Simulation summary

Within r²SCAN, CaYB8 [Cmmm] is found to have a bulk elastic modulus of 167 GPa.

Bi2ONF [Pnma, #62] was studied in r2SCAN+D4, where its mean atomic volume equals 17 Å³ per atom.

Fe2O3 [Imma, #74] was studied in HSE, where its ΔE_f equals -1.7 eV atom⁻¹. Measurements on Fe2O3 (R-3c) find a formation enthalpy of -824.2 kJ/mol.

Within r2SCAN+rVV10, LiNbO3-type TiMgO3 is found to have a net magnetic moment μ of 0.0 μB per atom.

AlFeNaH6 [F-43m, #216] was studied in r²SCAN, where its ΔE_f equals 0.0 eV atom⁻¹.

Pt2PdNiS4 [Cmmm, #65] was studied in r2SCAN+rVV10, where its net magnetic moment μ equals 0.0 μB per atom.

Within r²SCAN, ReCuO4 [R3, #146] is found to have a net magnetic moment μ of 0.0 μB per atom.

CoTl3Cl5 [I4/mcm, #140] was studied in r2SCAN+U+rVV10, where its max. atomic moment equals 2.57 Bohr magnetons, its μ_0M_s equals 0.00 T and its energy of the lowest non-ferromagnetic order relative to the ferromagnetic state equals -1 meV per magnetic atom.

Within r²SCAN, Sc4NiPt [P21/m] is found to have a net magnetic moment μ of 0.0 μB per atom.

WCa3O6 [P-31c, #163] was studied in r2SCAN+U, where its ΔE_f equals -3.0 eV atom⁻¹. In the lab, WCa3O6 (P21/c) shows a formation enthalpy of -2930 kJ/mol (298 K, thermochemical tables).

Within G₀W₀@r2SCAN, CdMgRb2Br6 [P4/m, #83] (start: r²SCAN) is found to have a smallest vertical quasi-particle gap at the G₀W₀ level with an r²SCAN reference of 4.76 eV and a G₀W₀/r²SCAN gap difference E_g(direct) − E_g(fundamental) of 0.26 eV.

Within r²SCAN, Tl2Sn2S3 [C2/c] is found to have a calculated lowest direct bandgap of 1.26 eV.

Within r²SCAN, Fe2Ni2ZnB4 [Immm] is found to have a ΔE vs. competing phases of 36 meV/atom and a DOS(E_F) of 0.27 per eV per atom.

SnOsMgSc [F-43m, #216] was studied in r²SCAN, where its mass density equals 8.70 g/cm³, its ΔE vs. competing phases equals 295 meV/atom, its cohesive energy equals 4.41 eV atom⁻¹ and its DOS(E_F) equals 0.49 per eV per atom.

Fe3CoMg2O6 [C2/m, #12] was studied in r2SCAN+U, where its ΔE_f equals -1.9 eV atom⁻¹.

Within r²SCAN, SnPt2La2 [Immm, #71] is found to have a mass density of 10.72 g/cm³, a ΔE vs. competing phases of 40 meV/atom, a cohesive energy of 5.66 eV atom⁻¹ and a DOS(E_F) of 0.33 per eV per atom.

TiSBr [F-43m] was studied in r2SCAN+rVV10, where its mean atomic volume equals 22 Å³ per atom.

Within GGA-PBEsol, Hg2O [Cmcm, #63] is found to have a ΔE_f of -0.2 eV atom⁻¹.

Within r2SCAN+rVV10, PdSeS [P2_1, #4] is found to have a net magnetic moment μ of 0.0 μB per atom.

Within r2SCANh, AlNaS2 [I4/mcm, #140] is found to have a net magnetic moment μ of 0.0 μB per atom.

CaNiMn2O5 [Pbcm] was studied in r2SCAN+U, where its ΔE_f equals -2.1 eV atom⁻¹.

Within r2SCAN+rVV10, trirutile MnSb2O6 is found to have a ΔE_f of -1.7 eV atom⁻¹.

CrNbF6 [P-1] was studied in r2SCAN+U, where its ΔE vs. competing phases equals 30 meV/atom.

Within r2SCAN+rVV10, AuPb2Br3F2 [Cmcm, #63] is found to have a net magnetic moment μ of 0.0 μB per atom.

CuNi6B3 [P6_3mc, #186] was studied in GGA-PBE, where its net magnetic moment μ equals 0.0 μB per atom.

Within GGA-PBE, H3B7O9 [R3, #146] is found to have a mass density of 0.73 g/cm³ and a cohesive energy of 5.99 eV atom⁻¹.

Au2K4O [I4/mmm, #139] was studied in HSE, where its calculated band gap E_g equals 1.6 eV.

AuCoO2 [R-3m, #166] was studied in r2SCAN+rVV10, where its ΔE_f equals -1.0 eV atom⁻¹.

Within r²SCAN, cubic quadruple perovskite Mn7HgO12 is found to have a ΔE_f of -1.9 eV atom⁻¹.

(C2H6O)(Cl2) [P2/c] was studied in r2SCAN+D4, where its mean atomic volume equals 12 Å³ per atom.

Within r²SCAN, Co2F7 [P2_1, #4] is found to have a calculated band gap E_g of 0.8 eV.

MnK2Cl5 [P4/mmm, #123] was studied in PBE0, where its E_g (PBE0) equals 2.96 eV.